Simulation summary

In2GaAl3As6 (space group P-4m2)
functional: PET-OMAD-S+D3(BJ) (machine-learned potential)
mean lattice thermal conductivity at 300 K: 13.13 W/(m K)
lattice thermal conductivity across the c axis at 300 K: 15.20 W/(m K)
lattice thermal conductivity along the c axis at 300 K: 8.978 W/(m K)
mean lattice thermal conductivity at 300 K with a single isotope of each element: 13.17 W/(m K)

CsAcSe2 (space group P6_3/mmc)
functional: LDA (VWN)
mean electron effective mass: 0.55 m_e

TaCoSi (space group Cmcm)
functional: MACE-MPA-0 (machine-learned potential)
bulk modulus: 224 GPa

ZnIn3SbTe4 (space group P1)
functional: PBEsol
mean electron effective mass: 0.06 m_e

AgRhS2 (space group R-3m)
functional: SevenNet-l3i5 (machine-learned potential)
shear modulus (Hill average): 11.21 GPa
Young's modulus (Hill average): 32.11 GPa
elastic constant C11: 93.46 GPa
elastic constant C12: 54.49 GPa
elastic constant C13: 68.63 GPa
elastic constant C33: 191.3 GPa

WCoRu (space group Imm2)
functional: PET-OMat-S (machine-learned potential)
shear modulus (Hill average): 92.10 GPa
Young's modulus (Hill average): 246.4 GPa
Poisson's ratio (Hill average): 0.338
longitudinal speed of sound in a polycrystal: 5.182 km/s
transverse speed of sound in a polycrystal: 2.564 km/s
elastic Debye temperature: 359.1 K

TaRhNi2 (space group I4/mmm)
functional: MACE-MPA-0 (machine-learned potential)
formation energy: -0.40 eV/atom

ErInCu4 (space group F-43m)
functional: mBEEF
net magnetic moment: 0.49 μB/atom

Sr2SnO4 (space group Cmce)
functional: SCAN+rVV10
calculated band gap: 3.61 eV
measured: optical gap 4.6 eV (roughly, at an unstated temperature, by optical absorption)

w-BAs
functional: LDA
formation energy: -0.02 eV/atom

AgGaGeSe4 (space group I-4)
functional: PBEsol
remark: doubtful
mean electronic relative permittivity: 9.717
long-wavelength refractive index (mean over directions): 3.117

MoPt2-type CrNi2
functional: HSE06
remark: without LO-TO splitting
highest zone-center phonon frequency: 293 cm-1